Calculated properties

Crystal, Symmetry, Case, Method, Remark, Result, expt.
KSbN2, "Fd-3m, #227", -, r²SCAN, -, effective mass of electrons 0.15 m0, -
La2GeBr2, "P-3m1, #164", on the lattice of La2SiBr2, vdW-DF-C09, -, C33 33.73 GPa; C44 16.75 GPa; Poisson's ratio (Hill) 0.278, -
Mg2SnSiAs4, "I-42m, #121", -, LDA, doubtful: it includes the strain energy of another functional's geometry, enthalpy of formation -0.3 eV/atom, -
Ag8Li, "P-3m1, #164", "-2.25% uniaxial strain along [0001], other dimensions held", GGA-PBEsol, -, density of states N(E) averaged over approximately EF ± 0.2 eV 0.268 states/eV per atom; E_strain 4.597 meV atom⁻¹; longitudinal stress in uniaxial tension (+) or compression (−) -3.911 GPa, -
VCrPt6, "P4/mmm, #123", +0.75% biaxial strain in the (001) plane, BEEF-vdW, -, net magnetization 0.5 μB/atom, -
ZrCr6Ge6, "P6/mmm, #191", -, r²SCAN, -, lattice parameter a 5.010 Å; unit-cell parameter c 8.234 Å; density 7.783 g/cm3; nearest-neighbor distance averaged over all atoms 2.544 Å, -
TiAl2, "Pmmn, #59", +0.75% biaxial strain in the (001) plane, r²SCAN, -, lattice parameter a 3.107 Å; length of lattice vector b 3.795 Å; unit-cell parameter c 8.420 Å; density 3.406 g/cm3; nearest-neighbor distance averaged over all atoms 2.796 Å; smallest first-neighbour distance of titanium 2.787 Å, unstrained TiAl2 (I41/amd): density 3.512 g/cm³ (X-ray density)
Mo3VS7Te, "Pm, #6", -, r2SCAN+D3(BJ), -, density of states N(E) averaged over approximately EF ± 0.4 eV 0.340 states/eV per atom, -
C16H4Cl4N4, P-1, at 6 GPa, r2SCAN+D3(BJ)-ATM, -, effective mass of electrons 0.97 m0, -
Ta3Os, "Pm-3n, #223", -, PET-OMat-S (machine-learned potential), -, average volume per atom 17 Å^3/atom, -
NiCuIn2, "P-6m2, #187", -, GGA-PBEsol, doubtful, Fermi-surface average of vF 5.376 10⁵ m/s, -
SrCaPd2Al4Si2, "C2, #5", -1.2% biaxial strain in the (100) plane, HSE, doubtful, E_strain 2.824 meV atom⁻¹, -
Lu3CAs, "Cmcm, #63", -, r2SCAN+SOC, -, enthalpy of formation -1.0 eV/atom, -
copper aluminum sulfide, "P63/mmc, #194", -, r²SCAN, -, average volume per atom 18 Å^3/atom, CuAlS2 (I-42d): volume 18.38 Å³/atom (diffraction)
FePtF6, "R-3, #148", -, LDA, doubtful: it includes the strain energy of another functional's geometry, enthalpy of formation -1.8 eV/atom, -
Zr6FeNi, "I4/mmm, #139", -, MACE-MPA-0 (machine-learned potential), -, lowest zone-centre optic mode frequency (negative when imaginary) 66.38 1/cm, -
C6H2B2Cl2O4, P-1, at 4 GPa, r2SCAN+D3(BJ)-ATM, -, effective mass of electrons 1.32 m0, -
Cs2PbF2I4, "I4/mmm, #139", -, PBEsol+D3, -, enthalpy of formation -1.7 eV/atom, -
aluminum monosulfide, "P-3m1, #164", -, PET-OMAD-S+D3(BJ) (machine-learned potential), -, average volume per atom 20 Å^3/atom, -
Mo3Se4, "R-3m, #166", on the lattice of Bi3Se4, HSE, -, density of states N(E) averaged over approximately EF ± 0.2 eV 0.549 states/eV per atom, -
MoWTl2O8, "Cmmm, #65", -, r²SCAN, -, density 8.561 g/cm3; nearest-neighbor distance averaged over all atoms 1.976 Å, -
IrRh4, "I4/m, #87", -, BLYP, -, density of states N(E) averaged over approximately EF ± 0.2 eV 1.444 states/eV per atom, -
Mn3Fe2Ni, "P3m1, #156", -, HSE, -, calculated electronic band gap 0.0 eV, -
K3Rb3H4F2, "C2, #5", -, SevenNet-0 (machine-learned potential), -, average volume per atom 24 Å^3/atom, -
La2FeHgO6, "R3, #146", R3 order with 43% unlike pairs, GGA-PBEsol, doubtful, density of states N(E) averaged over approximately EF ± 0.4 eV 0.382 states/eV per atom; electron spin polarization in an energy window around EF -89.24 %; largest atomic spin magnetic moment 1.793 μ_B; relative energy vs. the R-3 ordering with 57% heteroatomic pairs 43.56 meV atom⁻¹, -
Hg3SeTe2, I-4m2, -, GGA-PBEsol, without LO-TO splitting, top zone-centre optical mode 148 1/cm, -
Cu3CaTe4, "P-43m, #215", -, SevenNet-l3i5 (machine-learned potential), -, lowest zone-centre optic mode frequency (negative when imaginary) 45.47 1/cm, -
carbon disulphide, "P42/mnm, #136", -, HSE, -, calculated electronic band gap 3.8 eV, -
Ca4ZnCu5Ga2, "Amm2, #38", -, HSE, -, density of states N(E) averaged over approximately EF ± 0.4 eV 0.336 states/eV per atom, -
Co3Al4, "I4/mmm, #139", "+1.5% biaxial strain in the (001) plane, other dimensions held", r²SCAN, -, density of states N(E) averaged over approximately EF ± 0.2 eV 0.251 states/eV per atom; electron spin polarization in an energy window around EF -4.26 %; largest atomic spin magnetic moment 1.575 μ_B, -
Ni2PdSn2, "P3m1, #156", -, PET-OMat-S (machine-learned potential), -, enthalpy of formation -0.3 eV/atom, -
MnAu2In, "Pmmm, #47", -, HSE03, -, net magnetization 0.0 μB/atom, -